Simulation summary

r2SCAN+SOC gives Na₄KH₅ in R-3m, No. 166 an atomic volume of 15.3 Å³/atom.
hybrid DFT (HSE06) gives SnSi₇ in R3, No. 146 an atomic volume of 19.5 Å³/atom.
MACE-MPA-0 (machine-learned potential) gives Cd₂HgCu₂S₅ in R3m, No. 160 a lowest q = 0 optical phonon frequency ν_opt (minus sign if imaginary) of 22.42 1/cm.
DFT-PBEsol gives RhTeS₂ in C2/m, No. 12 an atomic volume of 20.6 Å³/atom.
hybrid DFT (HSE06) gives Ga₂BiSbS₈ in Cmmm, No. 65 an atomic volume of 22.6 Å³/atom.
hybrid DFT (HSE06) gives CsRb₃Tl₂Ag₂Te₄ in Pm, No. 6 (remark: without LO-TO splitting) an ω_max(Γ) of 135 1/cm.
AM05 gives CsLiZrBr₄Cl₂ in C2, No. 5 a formation enthalpy of -1.69 eV per atom.
r2SCAN+rVV10 predicts that BiSbSeTe₂ in P2/m, No. 10 (uniaxially strained by +0.75% along [010]) has a strain-induced change in total energy of 0.347 meV per atom and a uniaxial stress (tension positive) of 0.457 GPa.
DFT-PBEsol gives BiCuO₂ in P6₃/mmc, No. 194 an elastic tensor component C13 of 97.61 GPa, an elastic tensor component C33 of 202.6 GPa, an elastic tensor component C44 of 7.46 GPa and a Voigt-Reuss-Hill Poisson ratio ν_VRH of 0.418.
DFT-PBEsol gives NaO₂Cl in C2/c, No. 15 (+1% [001] uniaxial strain, lateral dimensions fixed) a strain-induced change in total energy of 0.283 meV per atom and a uniaxial stress (tension positive) of 0.597 GPa.
PET-OMAD-S (machine-learned potential) predicts that InSnSb in P6₃mc, No. 186 (uniaxially strained by +1.2% along [0001]) has a lowest q = 0 optical phonon frequency ν_opt (minus sign if imaginary) of 47.55 1/cm.
DFT (r2SCAN) predicts that Sc₄SiSe₃ in I4/mmm, No. 139 (uniaxially strained by -1% along [100]) has a c-axis lattice parameter of 11.03 Å, a density of 4.550 g/cm3, a nearest-neighbor distance averaged over all atoms of 2.666 Å, a shortest center-to-vertex distance in the Si coordination polyhedron of 2.613 Å, a longest Si bond length in the first coordination shell of 2.728 Å and a mean transverse strain ε_trans of 0.146 %.
PET-OMat-S (machine-learned potential) predicts that Rb₃K₃TeS₂Se₃ in R3, No. 146 (uniaxially strained by +1.5% along [1-100]) has a strain-induced change in total energy of 0.490 meV per atom and a uniaxial stress (tension positive) of 0.274 GPa.
PBEsol+SOC predicts that TaWV2S8 in P3m1 has a total magnetic moment per atom of 0.14 μB/atom.
MS-B86bl predicts that HfFeNiSi2 in I-4m2 has a calculated E_gap of 0.00 eV.
DFT (r2SCAN) predicts that Cu₅Sn in C2/m, No. 12 has an atomic volume of 13.2 Å³/atom.
SOGGA predicts that CdHg4Se3Te2 in Imm2 (-0.8% biaxial strain in the (001) plane) has a strain-induced change in total energy of 0.526 meV per atom and an average of the two in-plane principal stresses (tension taken as positive) of -0.327 GPa.
hybrid DFT (HSE06) predicts that MoPt2-type VPt₂ in Immm, No. 71 has a formation enthalpy of -0.65 eV per atom. In experiments on it, the formation enthalpy is -111.6 kJ/mol (direct synthesis calorimetry at 1473 K).
PBEsol+U gives MgZnSc₄O₈ in R3m, No. 160 (keeping the MgZnGa₄O₈ lattice) a calculated E_g (direct) of 3.959 eV.
DFT (r2SCAN) gives Rb₃AuCl₂ in I4/mmm, No. 139 a hole effective mass (harmonic mean over directions) of 1.060 m0.
DFT-PBEsol predicts that Y₂TiRh₃ in P4/mmm, No. 123 has an atomic volume of 17.7 Å³/atom.
DFT-PBEsol gives V3P in Pm-3n a lowest q = 0 optical phonon frequency ν_opt (minus sign if imaginary) of 232.4 1/cm, a λ_ep of 0.294 and an electronic MFP λ_e (T = 300 K) of 5.144 nm.
DFT-PBEsol gives Ba₃CaFe₂S₉ in P3m1, No. 156 (remark: not the ground state) a formation enthalpy of -1.14 eV per atom.
rVV10 predicts that HfVS₂Te₂ in P-3m1, No. 164 has a formation enthalpy of -0.74 eV per atom.
hybrid DFT (HSE06) predicts that Mg₂CdZnSe₂S₂ in Amm2, No. 38 has an atomic volume of 24.3 Å³/atom.
r2SCAN+rVV10 predicts that Al2Se2S in Cm has a m_e* of 0.54 m0.
vdW-DF-cx predicts that hcp palladium in P6₃/mmc, No. 194 has a near-Fermi-level density of states (DOS, window half-width ≈ 0.2 eV) of 2.403 states/eV per atom.
PET-OMat-S (machine-learned potential) predicts that PtAl4Si in P4/mmm (remark: without LO-TO splitting) has an ω_max(Γ) of 314 1/cm.
r2SCAN+D3(BJ) predicts that V₁₀InGa in C2/m, No. 12 has a formation enthalpy of -0.06 eV per atom.
DFT (r2SCAN) gives Sr₂LaCu in P4mm, No. 99 (remark: doubtful) a mean magnitude of the group velocity on the Fermi surface of 2.304 10⁵ m/s.
vdW-DF-cx predicts that Zn₂Ga₂O₅ in R3m, No. 160 has a m_e* of 0.20 m0.
DFT (r2SCAN) predicts that Na₂Li₂Zn₂Se₃S in Cm, No. 8 has a static dielectric constant κ of 9.9.